DFT results

formula, space group, functional, E_form [eV per atom], expt.
KLiSeO3, Cc, DFT-r2SCAN, -1.59, -
Cd2SeBr2, R-3m, r2SCAN+rVV10, -0.90, -
TlAgMg2Te3, P3m1, DFT-r2SCAN, -0.66, -
Li9Zn2Si4, R3m, r2SCAN+rVV10, -0.27, -
Tl2SrCl4, Amm2, r2SCAN+rVV10, -1.87, -
Li2PdPtH2, Cmmm, DFT-r2SCAN, -0.46, -
SbOCl, C2/m, r2SCAN+D4, -1.31, "SbOCl (P21/c): formation enthalpy = -374 kJ/mol, or -1.292 eV per atom"
MoRu2B2, Cmmm, DFT-r2SCAN, -0.14, -
CsSbTe, P21/m, r2SCAN+rVV10, -0.68, -
α-NaOH, Cmcm, r2SCAN+rVV10, -1.46, formation enthalpy = -427 kJ/mol (298 K)
Mo3Tc2, R-3m, r2SCAN+rVV10, 0.07, -
BaPd3Zn2, P6/mmm, DFT-r2SCAN, -0.66, -
MgNb2O6, R3, r2SCAN+rVV10, -2.95, "MgNb2O6 (Pbcn): formation enthalpy = -2576 kJ/mol (powder, DSC heat of reaction of MgO with Nb2O5)"
CaTi3Sb4, Fmmm, DFT-PBEsol, -0.69, -
YMg2Ru2, I4/mmm, DFT-PBEsol, 0.01, -
monoclinic wolframite ScNbO4, -, DFT-PBEsol, -3.15, -